Formula; Space group; Case; Method; Remark; Result; observed
cubic Li3TaTe4; Pm-3m; -; PET-OMat-S (machine-learned potential); -; ΔH_f 0.31 eV/atom; -
VPt2Se4Te2; P-3m1; at 2 GPa; PBE+D3(BJ); -; cell volume per atom 21.0 Å3/atom; -
monoclinic MgCdZn2S4; Pm; -; DFT (PBEsol); -; cell volume per atom 21.3 Å3/atom; -
orthorhombic Cd2ZnTe3; Imm2; -3% biaxial strain in the (010) plane; bond-order (force field); -; "energy difference ΔE with respect to the unstrained lattice 13.67 meV per atom; mean in-plane stress σ_∥ (positive = tensile) -2.262 GPa"; -
orthorhombic AuAgHg2; Pmm2; -2.25% biaxial strain in the (001) plane; r2SCAN meta-GGA; -; density of states at the Fermi level 0.312 states/eV per atom; -
tetragonal Ag2PbGeSe4; I-4; +2% uniaxial strain along [110]; DFT (PBE); doubtful; direction-averaged hole mass m_h (harmonic mean) 0.622 m₀; -
orthorhombic Hg4GaVO8; F222; +3.6% shear strain between [001] and [010]; vdW-DF-C09; doubtful: the differences between the cells may be largely numerical noise or rounding; conduction-band effective mass 0.40 m₀; -
monoclinic Ti6CN5; C2/m; +2.25% biaxial strain in the (100) plane, other dimensions held; DFT (PBE); -; "D(E) averaged from about 0.4 eV below to about 0.4 eV above E_F 0.394 states/eV per atom; energy difference ΔE with respect to the unstrained lattice 18.74 meV per atom; mean in-plane stress σ_∥ (positive = tensile) 13.33 GPa"; -
hexagonal ZrSi; P63/mmc; -; PBE+D2; -; cell volume per atom 23.8 Å3/atom; ZrSi (Cmcm): volume 17.49 Å³/atom (diffraction)
CaCdAsI; P-6m2; -; DFT (PBE); -; ΔH_f -0.66 eV/atom; -
tetragonal LiAg6Cd; P4/mmm; -; DFT (PBE); -; D(E) averaged from about 0.2 eV below to about 0.2 eV above E_F 0.289 states/eV per atom; -
orthorhombic YAlO3; Pnma; +2% uniaxial strain along [001], other dimensions held; DFT (PBEsol); -; "mean nearest-neighbour distance 1.985 Å; minimum first-shell coordination distance d_min of Y 2.262 Å; distance from Y to its farthest first-shell neighbor 2.598 Å"; -